Task: estimate the HSE06@PBE result for a 2D form of skippenite (Bi2Se2Te) (2L).
Answer: calculated E_gap 1.3 eV
Experiment gives bulk Bi2Se2Te (alloy, R-3m) a band gap of 0.25 eV (ARPES at 10-80 K).

Task: estimate the DFT-PBEsol result for ZrHfSiGeO8 (No. 119).
Answer: calculated E_gap 4.7 eV